{"compound": "rock-salt RbBr", "space_group": "Fm-3m", "method": "revPBE+D3", "static ε_r": 5.2, "measured": "static permittivity 5 (rock salt)"}
{"compound": "Co₂MnSn", "space_group": "Fm-3m", "method": "RPBE", "enthalpy of formation [eV per atom]": -0.09, "measured": "formation enthalpy -62.5 kJ/mol (give or take 0.029, at 298 K, by direct synthesis calorimetry)"}
{"compound": "Tl3AsSe3", "space_group": "R3m", "method": "PBE0", "calculated electronic band gap [eV]": 2.01, "measured": "band gap 1.3 eV"}
{"compound": "mcconnellite (cuprous chromite)", "method": "r2SCANh", "K_0 [GPa]": 178, "measured": "bulk modulus 156 GPa (3-layer polytype, powder, synchrotron XRD in diamond anvil cell)"}
{"compound": "cesium silver indium chloride double perovskite", "space_group": "Fm-3m", "method": "revTPSS", "enthalpy of formation [eV per atom]": -1.42}
{"compound": "alpha-strontium metasilicate", "method": "DFT-r2SCAN", "average volume per atom [Å³/atom]": 14.8, "measured": "volume 14.92 Å³/atom (293 K, diffraction)"}
{"compound": "β-silver iodide", "system": "lattice parameters and atomic positions from r2SCAN+rVV10", "method": "r2SCAN0", "calculated smallest valence-to-conduction band separation at the same k-point [eV]": 3.48, "measured": "band gap 2.8 eV (wurtzite, 300 K)"}
{"compound": "Ba₂TbNbO₆", "space_group": "I4/m", "method": "DFT-r2SCAN", "remark": "of the electrons alone, at long wavelengths", "birefringence": 0.00947}
{"compound": "Heusler Pd₂TiSn", "space_group": "Fm-3m", "method": "optB88-vdW", "total magnetic moment per atom [μB/atom]": 0.00}
{"compound": "spinel Yb₂CdS₄", "method": "BLYP", "remark": "in its own antiferromagnetic order", "total magnetic moment per atom [μB/atom]": 0.00}
{"compound": "ZrSiO₄ (zirconium silicate)", "space_group": "I4₁/amd", "method": "revPBE", "isotropic shear modulus [GPa]": 93.3, "isotropic Young's modulus [GPa]": 241, "ν (polycrystalline)": 0.291, "C11 [GPa]": 345, "C12 [GPa]": 52.7, "C13 [GPa]": 138, "measured": "shear modulus 109 GPa (zircon, single crystal, 298 K, isotropic average, nonmetamict), Young's modulus 226 GPa (zircon, ceramic, sintered product), Poisson's ratio 0.25 (zircon, 298 K), C11 423 GPa (zircon), C12 70.3 GPa (zircon, single crystal, set iii of three), C13 154.2 GPa (zircon, single crystal, 298 K)"}
{"compound": "Nb₂C (diniobium carbide)", "space_group": "Pnma", "method": "rVV10", "cell length a [angstrom]": 11.044, "b-axis lattice constant [angstrom]": 3.117, "c lattice constant [angstrom]": 5.015}
{"compound": "GdSi (gadolinium monosilicide)", "space_group": "Pnma", "method": "DFT-r2SCAN", "average volume per atom [Å³/atom]": 22.3, "measured": "volume 22.12 Å³/atom (diffraction)"}
{"compound": "γ-silicon nitride", "method": "DFT-PBEsol", "enthalpy of formation [eV per atom]": -1.14, "measured": "formation enthalpy -776 kJ/mol (powder, oxide melt drop solution calorimetry)"}
{"compound": "hexagonal La2O3", "space_group": "P-3m1", "method": "BEEF-vdW", "enthalpy of formation [eV per atom]": -3.46, "measured": "formation enthalpy -1794.1 kJ/mol (298 K)"}
{"compound": "SrMgSnSe₄", "space_group": "Fdd2", "method": "B3LYP", "enthalpy of formation [eV per atom]": -1.29}
{"compound": "CsVO₃ (cesium metavanadate)", "space_group": "Pbcm", "system": "r²SCAN-relaxed geometry", "method": "HSE06 with spin-orbit coupling", "calculated electronic band gap [eV]": 4.71, "measured": "optical gap 3.4 eV (absorption edge, approximate)"}
{"compound": "BiCuOSe (bismuth copper oxyselenide)", "space_group": "P4/nmm", "method": "DFT-PBE", "enthalpy of formation [eV per atom]": -0.64}
{"compound": "YCu", "space_group": "Pm-3m", "method": "rVV10", "cell length a [angstrom]": 3.490, "measured": "a = 3.476 Å (CsCl type, 298 K)"}
{"compound": "α-cadmium arsenide", "space_group": "I4₁/acd", "method": "DFT (LDA)", "cell length a [angstrom]": 12.432, "c lattice constant [angstrom]": 25.143, "measured": "a = 12.67, c = 25.48 Å (α, body-centered tetragonal, single crystal, X-ray Weissenberg photographs)"}
{"compound": "delafossite copper indium oxide", "space_group": "R-3m", "method": "DFT-HSE06", "remark": "the highest of several in any direction", "long-wavelength LO phonon frequency ω_LO [1/cm]": 721}
{"compound": "NaBrO3", "space_group": "P213", "method": "revTPSS", "calculated smallest valence-to-conduction band separation at the same k-point [eV]": 4.78}
{"compound": "FeSi-type osmium monosilicide", "method": "BEEF-vdW", "enthalpy of formation [eV per atom]": -0.34, "measured": "formation enthalpy -65.2 kJ/mol, or -0.338 eV/atom (298 K)"}
{"compound": "Bi₂ZnB₂O₇ (bismuth zinc oxyborate)", "space_group": "Pba2", "method": "DFT-r2SCAN", "remark": "of the electrons alone, at long wavelengths", "optical index n": 2.07, "birefringence": 0.0692}
{"compound": "Ni₂NbAl", "space_group": "Fm-3m", "method": "rev-vdW-DF2", "cell length a [angstrom]": 5.964, "measured": "a = 5.97 Å"}
{"compound": "2H-molybdenum diselenide", "space_group": "P6₃/mmc", "method": "PBE+U", "K_0 [GPa]": 21, "measured": "bulk modulus 45.7 GPa (2H, high-pressure X-ray diffraction)"}
{"compound": "CeMoO₄Cl", "space_group": "Pc", "method": "PBE+D3", "μ_spin(Ce) [Bohr magnetons]": 0.69, "μ_spin(Mo) [Bohr magnetons]": 0.02}
{"compound": "Tl₂CdSnSe₄", "space_group": "I-42m", "method": "OFR2", "average volume per atom [Å³/atom]": 27.5}
{"compound": "Ta4AlC3", "space_group": "P63/mmc", "method": "SCAN", "average volume per atom [Å³/atom]": 12.5, "measured": "volume 12.64 Å³/atom (293 K, diffraction)"}
{"compound": "cotunnite (lead chloride)", "space_group": "Pnma", "method": "PET-OMATPES (a learned potential that was trained on r2SCAN), at its own relaxed structure and not DFT's", "average volume per atom [Å³/atom]": 26.7, "measured": "volume 25.91 Å³/atom (diffraction)"}
{"compound": "KCN (potassium cyanide)", "space_group": "Pmmn", "method": "PBE0", "K_0 [GPa]": 16, "measured": "KCN (cubic, Fm-3m): bulk modulus 14.3 GPa (single crystal, 298 K, derived from single-crystal elastic constants)"}
{"compound": "antifluorite Li2Se", "space_group": "Fm-3m", "method": "PBE0", "enthalpy of formation [eV per atom]": -1.40, "measured": "formation enthalpy -401.8 kJ/mol"}